Calculated properties

Within PBEsol, orthorhombic AlInZnO₄ (Imma, #74) (uniaxial strain ∥ [010]: -1.5%) is found to have a cell volume per atom of 11 Å3/atom. InGaPSb (Pmm2) was studied in PBE (remark: without LO-TO splitting), where its maximum zone-center phonon frequency (no LO-TO splitting) equals 287 cm-1. Within EAM (force field), orthorhombic Ni₄Pd₂Pt₃Fe₃ (Pmm2, #25) (sheared by +1.12% between the [010] and [100] axes) is found to have a strain energy per atom of 0.369 meV atom⁻¹ and a shear stress σ_s of 0.842 GPa. hexagonal Pt₆RhIr (P-6m2, #187) (-3.6% biaxial strain parallel to (0001)) was studied in PBEsol, where its cell volume per atom equals 14 Å3/atom. orthorhombic GaIn₃P₃Sb (Pmm2, #25) was studied in r2SCAN (remark: doubtful: the gap is so narrow that the bands may be inverted), where its electron band mass equals 0.06 m_0. A two-dimensional structure of TaSe₂ was studied in WC, where its workfunction equals 5.4 eV. tetragonal CaSe₂ (I4/mmm, #139) was studied in PBE, where its computed bandgap equals 0.3 eV. Within r2SCAN, trigonal Nb₂TaZrN₄ (P3m1, #156) (-2.4% biaxial strain parallel to (0001)) is found to have a density of states N(E) averaged over approximately E_F ± 0.2 eV of 0.193 states/eV per atom, a strain energy per atom of 30.45 meV atom⁻¹ and an average in-plane stress (tensile positive) of -19.11 GPa. famatinite-type Cu₃AsSe₄ (uniaxial strain ∥ [100]: -1.5%) was studied in PW91, where its density of states N(E) averaged over approximately E_F ± 0.2 eV equals 0.334 states/eV per atom. trigonal Zn₄SSe₂Te (P3m1, #156) was studied in PBEsol, where its formation energy from the elements equals -0.6 eV per atom. CdIn2SiO4 (P-3m1) was studied in SevenNet-0 (machine-learned potential) (remark: doubtful: it includes the strain energy of another functional's geometry), where its formation energy from the elements equals -1.1 eV per atom. Within PET-MAD-S 1.6 (machine-learned potential), rhombohedral SiGe (R3m, #160) (+2.4% biaxial strain parallel to (0001)) is found to have a cell volume per atom of 22 Å3/atom. Bi3Sb (R3m) (+1.5% biaxial strain in the (0001) plane) was studied in PET-OMAD-S (machine-learned potential), where its strain energy per atom equals 3.079 meV atom⁻¹ and its average in-plane stress (tensile positive) equals 0.965 GPa. Within HSE06, orthorhombic Ta₂O₅ (Pbam, #55) is found to have a computed bandgap of 4.4 eV. When Ta2O5 (orthorhombic) is measured, the band gap is 4.1 eV. Within PBEsol, NbC (P-6m2) (remark: without LO-TO splitting) is found to have a maximum zone-center phonon frequency (no LO-TO splitting) of 518 cm-1. In the lab, NbC (Fm-3m) shows a zone-centre TO phonon of 17 THz (zone-centre optical mode, TO and LO not distinguished). InGa3P4 (R3m) was studied in PBE, where its computed bandgap equals 1.1 eV. Within HSE06@PBE, a two-dimensional structure of TlBr (in-plane ε_xx = ε_yy = +0.8%) is found to have a computed lowest direct band-gap energy E_dir of 3.829 eV. Within SevenNet-0 (machine-learned potential), VCo2Sn (Fm-3m) is found to have a cell volume per atom of 14 Å3/atom. Measurements on VCo2Sn (Fm-3m) find a volume of 13.37 Å³/atom (diffraction). Within LAK, BeFeNi2 (P4/mmm) (+2.25% biaxial strain in the (001) plane) is found to have a density of states N(E) averaged over approximately E_F ± 0.2 eV of 0.440 states/eV per atom, a Fermi-surface average of v_F of 5.255 10⁵ m/s, a spin polarization ratio near the Fermi energy of -38.73 % and a largest local spin magnetic moment μ_spin of 3.115 Bohr magnetons. rhombohedral PbRu₄Si₃ (R3, #146) was studied in PBE, where its formation energy from the elements equals -0.2 eV per atom. Within MS2, CaSc2Sn2 (P4mm) is found to have a computed bandgap of 0.2 eV. Li2SbNbO6 (R-3) (+0.75% uniaxial strain along [0001]) was studied in MACE-MPA-0 (machine-learned potential) (remark: without LO-TO splitting), where its maximum zone-center phonon frequency (no LO-TO splitting) equals 798 cm-1. Within TPSS, a two-dimensional structure of NiF₂ is found to have an EA of 5.4 eV. Within r2SCAN, Li4Cu2Mn2O7 (C2/m) is found to have a largest local spin magnetic moment μ_spin of 3.570 Bohr magnetons. monoclinic ZrSi₅N₈ (Pm, #6) (with the lattice vectors of GeSi₅N₈) was studied in vdW-DF-C09, where its directionally averaged hole effective mass (harmonic mean) equals 1.124 m_0. Within PBE, monoclinic CdMg₃Ge₄O₈ (Pm, #6) is found to have a computed bandgap of 1.4 eV. Within r2SCAN+rVV10, antifluorite Mg₂Ge (Fm-3m, #225) (under an applied pressure of 0.5 GPa) is found to have a computed bandgap of 0.4 eV. Experimentally, Mg2Ge (Fm-3m) at ambient pressure has a band gap of 0.55 eV (polycrystal, thermal gap, extrapolated to 0 K). Within LAK, tetragonal PbSn₂La (P4/mmm, #123) (remark: doubtful) is found to have a Fermi-surface average of v_F of 6.138 10⁵ m/s. Within PET-OMAD-S (machine-learned potential), D022 Al₃Nb (under an applied pressure of 1.5 GPa) is found to have a cell volume per atom of 15 Å3/atom. Within PBEsol, rhombohedral Li₂Br₃ (R-3c, #167) (under an applied pressure of 8 GPa) is found to have a density of states N(E) averaged over approximately E_F ± 0.2 eV of 0.860 states/eV per atom. Within PBE, trigonal Hg₂PBr (P3m1, #156) is found to have a cell volume per atom of 27 Å3/atom. Within PBEsol, BiMn2SbO6 (R3) (+1.5% biaxial strain in the (0001) plane) is found to have a largest local spin magnetic moment μ_spin of 3.663 Bohr magnetons and an average in-plane stress (tensile positive) of 4.083 GPa.